Computed values

Sc2ZrCu3 [P4/mmm]; GGA-PBEsol (remark: without LO-TO splitting); highest phonon wavenumber at q = 0 (without LO–TO splitting) 229 cm⁻¹
GeH3Cl [Cmc21], at 3 GPa; rVV10 (remark: without LO-TO splitting); highest phonon wavenumber at q = 0 (without LO–TO splitting) 2188 cm⁻¹
Tl$_2$SiSe$_3$ [#2], under biaxial strain of -2.4% in the (001) plane, other dimensions fixed; HSE (remark: without LO-TO splitting); highest phonon wavenumber at q = 0 (without LO–TO splitting) 467 cm⁻¹
Mg4Sb2O [I4/mmm]; r²SCAN (remark: without LO-TO splitting); highest phonon wavenumber at q = 0 (without LO–TO splitting) 372 cm⁻¹
tantalum monoboride (TaB) [#63], +0.8% isotropic strain within the (001) plane; MACE-MPA-0 (machine-learned potential) (remark: without LO-TO splitting); highest phonon wavenumber at q = 0 (without LO–TO splitting) 556 cm⁻¹
YCdRbBr$_5$Cl [#1]; GGA-PBEsol (remark: without LO-TO splitting); highest phonon wavenumber at q = 0 (without LO–TO splitting) 248 cm⁻¹
ScZnRhO4 [Imma]; GGA-PBEsol (remark: without LO-TO splitting); highest phonon wavenumber at q = 0 (without LO–TO splitting) 637 cm⁻¹
BiLi$_4$K$_2$Sb [#25], ε_[001] = -2.25%, uniaxial; HSE (remark: without LO-TO splitting); highest phonon wavenumber at q = 0 (without LO–TO splitting) 392 cm⁻¹
SnCoMn$_2$ [#216], ε_[111] = -1.2%, uniaxial; MACE-MPA-0 (machine-learned potential) (remark: without LO-TO splitting); highest phonon wavenumber at q = 0 (without LO–TO splitting) 216 cm⁻¹
CdLaMg$_4$ [#123]; WC (remark: without LO-TO splitting); highest phonon wavenumber at q = 0 (without LO–TO splitting) 247 cm⁻¹
NiAl3 [C2/m], +1% uniaxial strain along [100]; r²SCAN (remark: without LO-TO splitting); highest phonon wavenumber at q = 0 (without LO–TO splitting) 409 cm⁻¹
ScCu4Cd [F-43m], -1.2% biaxial strain in the (110) plane; PET-MAD-S 1.6 (machine-learned potential) (remark: without LO-TO splitting); highest phonon wavenumber at q = 0 (without LO–TO splitting) 320 cm⁻¹
potassium aluminate (KAlO$_2$) [#194]; r²SCAN (remark: without LO-TO splitting); highest phonon wavenumber at q = 0 (without LO–TO splitting) 792 cm⁻¹
ZnAt2 [P-3m1]; HSE06+D3 (remark: without LO-TO splitting); highest phonon wavenumber at q = 0 (without LO–TO splitting) 147 cm⁻¹
inverse spinel magnesium gallate [#74]; r²SCAN (remark: without LO-TO splitting); highest phonon wavenumber at q = 0 (without LO–TO splitting) 734 cm⁻¹ [lab value: MgGa2O4 (alloy, Fd-3m): highest zone-centre phonon 752.2 cm⁻¹ (Raman)]
MgS [F-43m]; GGA-PBEsol (remark: without LO-TO splitting); highest phonon wavenumber at q = 0 (without LO–TO splitting) 332 cm⁻¹ [lab value: MgS (Fm-3m): highest zone-centre phonon 240 cm⁻¹ (infrared spectroscopy)]
ordered Mg$_{0.5}$Cd$_{0.5}$S$_{0.75}$Te$_{0.25}$ [#65]; r²SCAN (remark: without LO-TO splitting); highest phonon wavenumber at q = 0 (without LO–TO splitting) 258 cm⁻¹
tetragonal molybdenum monoboride, +0.8% isotropic strain within the (100) plane; GGA-PBEsol (remark: without LO-TO splitting); highest phonon wavenumber at q = 0 (without LO–TO splitting) 679 cm⁻¹
ordered Cd$_{0.4}$Hg$_{0.4}$Zn$_{0.2}$Te [#44]; GGA-PBEsol (remark: without LO-TO splitting); highest phonon wavenumber at q = 0 (without LO–TO splitting) 173 cm⁻¹
GaMo [#63]; GGA-PBEsol (remark: without LO-TO splitting); highest phonon wavenumber at q = 0 (without LO–TO splitting) 269 cm⁻¹
CuRu [#51]; GGA-PBEsol (remark: without LO-TO splitting); highest phonon wavenumber at q = 0 (without LO–TO splitting) 272 cm⁻¹
LaO$_2$ [#12]; HSE12 (remark: without LO-TO splitting); highest phonon wavenumber at q = 0 (without LO–TO splitting) 966 cm⁻¹
NiPdW [#63]; PET-OMat-S (machine-learned potential) (remark: without LO-TO splitting); highest phonon wavenumber at q = 0 (without LO–TO splitting) 263 cm⁻¹
Bi$_3$Al$_2$Ga$_3$Sb$_2$ [#5], under biaxial strain of +2.4% in the (001) plane, other dimensions fixed; SevenNet-l3i5 (machine-learned potential) (remark: without LO-TO splitting); highest phonon wavenumber at q = 0 (without LO–TO splitting) 215 cm⁻¹